DFT results

Task: estimate the MACE-MPA-0 (machine-learned potential) result for ordered Hg₀.₅Zn₀.₅Se (space group P2).
Answer: bulk elastic modulus 48 GPa

Q: What does BLYP give for HfGeO4 (space group Cmmm)?
A: The bulk elastic modulus is 195 GPa.
Measurements on HfGeO4 (I41/a) find a bulk modulus of 242 GPa (high-pressure angle-dispersive powder X-ray diffraction).

Q: What does Tersoff (force field) give for ordered Ge₀.₃Si₀.₇ (space group R3m)?
A: The bulk elastic modulus is 91 GPa.

Task: estimate the GGA-PBEsol result for CoCu (space group P4/nmm).
Answer: bulk elastic modulus 190 GPa